Simulation summary

We ran DFT-PBEsol on LaScO3 (P3m1) (at 3 GPa) and found that its calculated band gap is 3.57 eV. Experimentally, LaScO3 (Pnma) at ambient pressure has a band gap of 6.0 eV (onset of optical conductivity).

We ran GFN1-xTB (tight binding) on ordered Sn₀.₅Si₀.₅ (#51) (biaxially strained by -2% in the (010) plane) and found that its energy relative to the unstrained cell is 6.651 meV/atom and its mean in-plane stress, positive in tension is -1.885 GPa.

We ran DFT-r2SCAN on Al5P4As (I-4) and found that its calculated band gap is 1.88 eV.

We ran DFT-PBEsol on CuGaS₂ (#123) (uniaxially strained by +3% along [001], zero transverse strain) and found that its mean distance to the nearest neighbour is 2.496 Å, its shortest distance from Ga to its first shell of neighbours is 2.496 Å and its longest distance from Ga to its first shell of neighbours is 2.529 Å.

We ran PBE+U on FeNi2ReO6 (R3) and found that its net magnetic moment is 0.30 μB per atom.

We ran GW (G₀W₀@PBE) on Ba₂AlTaO₆ (#225) (Fm-3m starting geometry) and found that its calculated band gap is 5.27 eV.

When thortveitite-type In₂Ge₂O₇ (ε_[001] = -1.5%, uniaxial) is calculated with DFT-PBEsol, the energy relative to the unstrained cell is 1.305 meV/atom and the uniaxial stress, positive in tension is -1.948 GPa.

When CoNiAl₂ (#4) (ε_[100] = -3%, uniaxial) is calculated with DFT-PBEsol, the volume is 11.7 Å³ per atom.

We ran DFT-PBE on Pr2Mn3Ge (Ama2) and found that its lattice constant a is 8.908 Å, its lattice constant b is 9.568 Å and its lattice constant c is 5.461 Å.

When AlB5P6 (Cm) is calculated with DFT-PBE, the mean distance from the B site to its 4 nearest neighbours is 2.004 Å.

We ran DFT (LDA) on CdZnSeTe (#25) (biaxially strained by -1% in the (001) plane) and found that its energy relative to the unstrained cell is 1.115 meV/atom and its mean in-plane stress, positive in tension is -0.622 GPa.

We ran GFN1-xTB (tight binding) on NbW₃S₇Se (#6) (ε_[100] = -2%, uniaxial) and found that its calculated band gap is 0.00 eV.